C32H30O8S2 (space group P-1), at 2 GPa by rVV10 → a 4.853 Å, b 10.15 Å, lattice parameter c 12.96 Å, crystal density 1.629 g/cm³, ⟨dNN⟩ 1.163 Å, shortest bond length from C to its first coordination sphere 1.085 Å; vs lab value: C32H30O8S2 (P-1): a = 5.055, b = 10.551, c = 13.479 Å (single crystal, 100 K, single-crystal X-ray diffraction, on the paper's own axes)
CoO6Pb2Te (space group R-3, no. 148), +1.2% uniaxial strain along [0001] by HSE06 → a 5.675 Å, lattice parameter c 13.91 Å, crystal density 8.951 g/cm³, ⟨dNN⟩ 2.074 Å, shortest bond length from Te to its first coordination sphere 1.922 Å, longest Te bond length in the first coordination shell 1.922 Å; vs lab value: unstrained CoO6Pb2Te (cubic, Fm-3m): density = 8.994 g/cm³ (single crystal, X-ray density from cell); unstrained CoO6Pb2Te (rhombohedral ordered double perovskite, R-3): a = 5.678 Å (295 K, hexagonal setting, X-ray powder diffraction)
MgLa2ZrO6 (space group R-3), +1.5% biaxial strain in the (0001) plane by HSE06 → a 5.825 Å, lattice parameter c 13.65 Å, crystal density 6.078 g/cm³, ⟨dNN⟩ 2.150 Å, shortest bond length from O to its first coordination sphere 2.091 Å, longest O bond length in the first coordination shell 2.109 Å
chalcopyrite CdGeP2 by r²SCAN → a 5.761 Å, lattice parameter c 10.83 Å, crystal density 4.563 g/cm³, ⟨dNN⟩ 2.394 Å; vs lab value: a = 5.741, c = 10.775 Å, density = 4.48 g/cm³ (chalcopyrite)